Computed values

GGA-PBEsol predicts that C substituting for N in PNO [P32] (11.1% C) has a net μ$_{spin}$ per cell of 1 μ_B and a largest on-site spin moment of 0.387 μ_B. HSE06@PBE predicts that a sheet of 4H-PbI$_2$ [P6$_3$mc, no. 186] (layer count 4) has an ionization energy of 6.63 eV. rVV10 predicts that a sheet of WO$_2$Cl$_2$ [Cc, no. 9] (layer count 3) has a theoretical E$_g$ (direct) of 2.046 eV. As measured, bulk WO2Cl2 (Cc) has a band gap of 2.8 eV (UV-vis diffuse reflectance). mTASK predicts that Sc$_3$NiAu$_2$ [P-3m1, no. 164] has a density of electronic states g(E) within roughly 0.4 eV on either side of the Fermi level of 0.585 states/eV per atom. r²SCAN+SOC predicts that a (100) slab of Sc$_2$In$_2$GaN$_5$ [C2/m, no. 12] (4.6 Å thick film) (remark: doubtful) has a workfunction of 4.85 eV. GGA-PBEsol predicts that Si substituting for Fe in LiLa2FeO6 [R-3] (1 in 4) (remark: not the ground state) has a net μ$_{spin}$ per cell of 10 μ_B and a largest on-site spin moment of 2.213 μ_B. DFT-LDA gives BiSbTe$_3$ [R3m, no. 160] (remark: doubtful: it includes the strain energy of another functional's geometry) a ΔE$_f$ of -0.15 eV atom⁻¹. GGA-PBEsol predicts that an antimony atom occupying a germanium lattice site (6-fold site) in Ca$_3$Mg$_4$Ge$_4$ [C2/m, no. 12] (on 1 of 12 sublattice sites) has a substitution energy of -0.05 eV. r²SCAN+SOC gives a (010) slab of Sc$_6$Te$_3$SeS$_2$ [C2/m, no. 12] (5.8 Å thick film) a density of electronic states g(E) within roughly 0.2 eV on either side of the Fermi level of 0.664 states/eV per atom. AM05 gives La$_3$BiIn$_4$O$_{12}$ [Pm, no. 6] a theoretical VBM–CBM gap of 2.84 eV. r²SCAN gives a neutral palladium vacancy defect in Zr$_2$Pt$_3$PdSi$_4$ [P-4m2, no. 115] (simulation box of 40 atoms) (remark: doubtful: the average over energy may be far from the value at the Fermi level itself, and can even change the other way) a density of electronic states g(E) within roughly 0.4 eV on either side of the Fermi level of 0.334 states/eV per atom. HSE predicts that GdTi$_7$C$_8$ [P4/mmm, no. 123] (widely separated impurity pair) (remark: doubtful: it includes the strain energy of another functional's geometry) has a binding energy E$_b$ of the defect pair (negative for attraction) of 0.056 eV. BEEF-vdW predicts that a (110) slab of Ir$_2$CoZn [P4mm, no. 99] (5.7 Å thick film) has a density of electronic states g(E) within roughly 0.2 eV on either side of the Fermi level of 1.234 states/eV per atom, a DOS spin polarization near E$_F$ of -17.12 % and a largest on-site spin moment of 1.555 μ_B. PET-OMAD-S (machine-learned potential) predicts that a germanium atom occupying an arsenic lattice site in Sc$_5$Co$_2$As [Fmmm, no. 69] (on 1 of 4 sublattice sites) has a substitution energy of 0.84 eV. r²SCAN gives a (101) slab of Fe$_2$CoB$_2$ [P4/mbm, no. 127] (6.3 Å thick film) a total magnetic moment per atom of 1.30 μB/atom. PET-OMat-S (machine-learned potential) gives a tellurium atom occupying an iodine lattice site (3-fold site) in SrI$_2$ [Pbca, no. 61] (on 1 of 16 sublattice sites) a substitution energy of 1.97 eV.